Computed values

revPBE+D3 gives dicalcium magnesium disilicate (P-421m) an elastic constant C33 of 154 GPa, an elastic constant C44 of 26.8 GPa and an elastic constant C66 of 58.4 GPa. In the lab, Ca2MgSi2O7 (P-421m) shows a C33 of 151 GPa (295 K, piezoelectric resonance), a C44 of 30 GPa (295 K, piezoelectric resonance) and a C66 of 54 GPa (295 K, piezoelectric resonance).

vdW-DF3-opt2 predicts that the indium aluminum phosphide InAlP2 (I-42d) has a lattice parameter along the a axis of 5.696 angstrom and a c-axis lattice parameter of 11.342 angstrom.

PBE gives CdI2-type nickel ditelluride a spin moment of nickel of 0.00 Bohr magnetons.

revTPSS gives L21 Co2TiAl a lattice parameter along the a axis of 5.771 angstrom. Experiment gives Co2TiAl (Fm-3m) a = 5.847 Å (L2_1 (Heusler)).

rVV10 predicts that Rb4Ge(P2Se6)2 (Pca21) has a lattice parameter along the a axis of 14.239 angstrom, a cell parameter along the b axis of 7.268 angstrom and a c-axis lattice parameter of 24.499 angstrom. In the lab, Rb4Ge(P2Se6)2 (Pca21) shows a = 14.188, b = 7.357, c = 24.291 Å (293 K, diffraction, on the paper's own axes).

mTASK gives Zn2MoO4(SeO3) (P21) (geometry optimized with r2SCAN) a calculated energy band gap of 4.7 eV.

optB86b-vdW predicts that Mg10Si3O14(OH)4 (Pnn2) has an aggregate shear modulus of 93.0 GPa, an E (polycrystalline average) of 229 GPa, an isotropic Poisson's ratio of 0.232, an elastic constant C11 of 265 GPa, an elastic constant C12 of 65.5 GPa and an elastic constant C13 of 90.0 GPa. Measurements on Mg10Si3O14(OH)4 (superhydrous B, Pnnm) find a shear modulus of 96.99 GPa (Hill average of single-crystal elastic constants) and a Poisson's ratio of 0.24 (Hill average of single-crystal elastic constants).

optB86b-vdW predicts that dolerophanite (copper(II) oxysulfate) has a spin moment of copper of 0.49 Bohr magnetons. Experimentally, Cu2O(SO4) (C2/m) has an ordered moment of 0.86 μB (monoclinic dolerophanite, for Cu, 1.5 K, neutron powder diffraction).

BEEF-vdW gives GaV4S8 (F-43m) an E_form of -0.9 eV/atom.

revPBE+D3 predicts that Ca3Ga3TaSi2O14 (P321) has an aggregate shear modulus of 38.5 GPa, an E (polycrystalline average) of 103 GPa, an isotropic Poisson's ratio of 0.334, an elastic constant C11 of 147 GPa, an elastic constant C12 of 71.1 GPa and an elastic constant C13 of 73.8 GPa. Measurements on it find a C11 of 156.3 GPa (impedance and pulse-echo), a C12 of 74.6 GPa (296 K, at constant electric field) and a C13 of 85.5 GPa (impedance and pulse-echo).

r²SCAN gives LaCoGe3 (I4mm) a magnetic moment of 0.0 μB/atom.

revPBE+D3 predicts that EuIG garnet has an elastic constant C33 of 206 GPa, an elastic constant C44 of 55.5 GPa and an elastic constant C66 of 55.5 GPa. Experimentally, it has a C44 of 76.2 GPa (garnet).

PBE0 predicts that rock-salt RbCl (Fm-3m) has an incompressibility of 15 GPa. Experimentally, it has a bulk modulus of 15.9 GPa (single crystal, 298 K, from single-crystal elastic constants).

PBEsol gives the Fe-Mn-Ga compound Fe2MnGa (Fm-3m) a volume per atom of 11 Å3/atom.

r2SCAN+D4 gives 1T-TiTe2 (P-3m1) a magnetic moment of 0.0 μB/atom.

r2SCANh gives Cu2CoSnS4 (I-42m) a spin moment of cobalt of 2.42 Bohr magnetons.